Computed values

Yb4Mg3H14 [#189] was studied in HSE, where its electronic part of the relative permittivity (εel) equals 5.10, its index of refraction equals 2.26, its birefringence Δn equals 0.051, its reflectivity below the band gap equals 0.149 and its electronic contribution to the polarizability equals 30.0 Å³ per formula unit.
HgGa4As4Se [#160] was studied in r2SCAN and r2SCAN+rVV10, where its electronic part of the relative permittivity (εel) equals 11.8, its ε_ionic equals 3.71, its index of refraction equals 3.43, its birefringence Δn equals 0.062, its reflectivity below the band gap equals 0.301 and its electronic contribution to the polarizability equals 44.0 Å³ per formula unit.
FeH10C8O12 [#2] was studied in HSE, where its electronic part of the relative permittivity (εel) equals 2.95, its index of refraction equals 1.72, its birefringence Δn equals 0.446, its reflectivity below the band gap equals 0.070 and its electronic contribution to the polarizability equals 26.3 Å³ per formula unit.
Y3Ga5SnO14 [P321] was studied in HSE, where its electronic part of the relative permittivity (εel) equals 3.56, its index of refraction equals 1.89, its birefringence Δn equals 0.043, its reflectivity below the band gap equals 0.094 and its electronic contribution to the polarizability equals 31.0 Å³ per formula unit.
manganochromite (manganese chromite) was studied in PBEsol+U, where its electronic part of the relative permittivity (εel) equals 5.19, its ε_ionic equals 5.07, its index of refraction equals 2.28, its birefringence Δn equals 0.000, its reflectivity below the band gap equals 0.152 and its electronic contribution to the polarizability equals 10.5 Å³ per formula unit.
Ba4NiSbO8 [#65] was studied in r2SCAN+U and HSE06, where its electronic part of the relative permittivity (εel) equals 4.62, its ε_ionic equals 10.2, its index of refraction equals 2.15, its birefringence Δn equals 0.265, its reflectivity below the band gap equals 0.133 and its electronic contribution to the polarizability equals 28.5 Å³ per formula unit.
Sc3TaO7 [Cmcm] was studied in HSE, where its electronic part of the relative permittivity (εel) equals 4.44, its index of refraction equals 2.11, its birefringence Δn equals 0.068, its reflectivity below the band gap equals 0.127 and its electronic contribution to the polarizability equals 16.1 Å³ per formula unit.
Sr2InSbS5 [#36] was studied in HSE, where its electronic part of the relative permittivity (εel) equals 6.54, its index of refraction equals 2.56, its birefringence Δn equals 0.290, its reflectivity below the band gap equals 0.192 and its electronic contribution to the polarizability equals 34.2 Å³ per formula unit.
Within r²SCAN, TiMnCoGe [#216] is found to have an electronic part of the relative permittivity (εel) of 31.5, an ε_ionic of 24.9, an index of refraction of 5.61, a birefringence Δn of 0.000, a reflectivity below the band gap of 0.486 and an electronic contribution to the polarizability of 10.4 Å³ per formula unit.
Within HSE, SrMg2As2 [#164] is found to have an electronic part of the relative permittivity (εel) of 7.49, an index of refraction of 2.74, a birefringence Δn of 0.021, a reflectivity below the band gap of 0.216 and an electronic contribution to the polarizability of 20.2 Å³ per formula unit.
PbLuCuSe3 [#63] was studied in r²SCAN, where its electronic part of the relative permittivity (εel) equals 10.4, its index of refraction equals 3.22, its birefringence Δn equals 0.191, its reflectivity below the band gap equals 0.276, its electronic contribution to the polarizability equals 25.5 Å³ per formula unit and its max. polar LO freq. equals 197 cm⁻¹.
CrN [P63/mmc] was studied in r2SCAN and PBEsol+U, where its electronic part of the relative permittivity (εel) equals 16.3, its ε_ionic equals 14.2, its index of refraction equals 4.03, its birefringence Δn equals 0.967, its reflectivity below the band gap equals 0.363 and its electronic contribution to the polarizability equals 3.53 Å³ per formula unit. In experiments on CrN (Fm-3m), the electronic permittivity is 15 (film, 300 K, far-infrared ellipsometry) and the refractive index is 1.6 (film, at 248 nm).